First-principles data

compound & space group & system & measured & functional & result \\
\hline
aluminum phosphate & I-4 & - & AlPO4 (phase not stated): optical gap = 8.1 eV & HSE06@PBE & computed energy band gap 7.66 eV \\
Bi2Sb2SeTe5 & Cm & - & - & PET-MAD-S 1.6+D3(BJ) (machine-learned potential) & B0 29 GPa \\
CrFeCN & P3m1 & -2.4% biaxial strain in the (0001) plane & - & GGA-PBE & average DOS within approximately ±0.2 eV of the Fermi level 0.605 states/eV per atom; average Fermi velocity 2.573 10⁵ m/s; near-EF spin polarization -22.68 %; largest atomic spin magnetic moment 1.015 Bohr magnetons; strain-induced change in total energy 8.468 meV per atom; half-trace of the in-plane stress tensor (compression negative) -5.165 GPa \\
InGaSeS & P3m1 & P = 4 GPa & - & r2SCAN+D4 & hole effective mass (harmonic mean over directions) 0.292 mₑ \\
SrPbTi2O6 & P4/mmm & +1.5% equibiaxial strain in (001) & - & GGA-PBE & strain-induced change in total energy 5.237 meV per atom; half-trace of the in-plane stress tensor (compression negative) 4.582 GPa \\
zinc metasilicate & R32 & ε_[0001] = -3%, uniaxial & - & GGA-PBE & computed energy band gap 3.37 eV \\
Hf2TiSe6 & P-3m1 & - & - & rev-vdW-DF2 & lattice parameter along the a axis 3.671 Å; length of lattice vector c 18.29 Å; ρ_calc 6.837 g/cm³; average nearest-neighbour interatomic distance 2.637 Å \\
WSi2 & P6/mmm & - & WSi2 (I4/mmm): volume = 13.48 Å³/atom (diffraction) & WC & mean atomic volume 14.0 Å³/atom \\